Computed values

| formula | symmetry | case | functional | volume [Å³/atom] | lab value |
|---|---|---|---|---|---|
| rhombohedral CsAcTeSe | R3m, no. 160 | - | r²SCAN | 42.8 | - |
| TeI3 | Cm | - | HSE06+D3 | 44.7 | - |
| monoclinic Al₂InSe₂S₂ | Cm, no. 8 | - | r²SCAN | 20.6 | - |
| L12 Pt₃Sn | - | - | vdW-DF-C09 | 16.3 | volume 16.00 Å³/atom (diffraction) |
| cubic Ba₂RhNbO₆ | Fm3̄m, no. 225 | - | PET-MAD-S 1.6 (machine-learned potential) | 13.3 | - |
| monoclinic Zr₄CO₃ | P2/m, no. 10 | - | PBEsol | 12.0 | - |
| tetragonal CaZrIr₂Al | I4̄m2, no. 119 | - | HSE12s | 20.1 | - |
| orthorhombic ordered Hg₀.₅Zn₀.₅S | Pna2₁, no. 33 | ε_biax = +2% in the (001) plane | HSE06 | 23.3 | - |
| HfZrAuAg | P4mm | - | PET-MAD-S 1.6 (machine-learned potential) | 19.6 | - |
| hexagonal SrNiP | P6̄m2, no. 187 | - | HSE06 | 19.8 | - |
| cubic LiMgHgAs | F4̄3m, no. 216 | - | WC | 18.6 | - |
| Sr3Ca2ZnN3Cl3 | Cm | - | optB86b-vdW+U | 19.9 | - |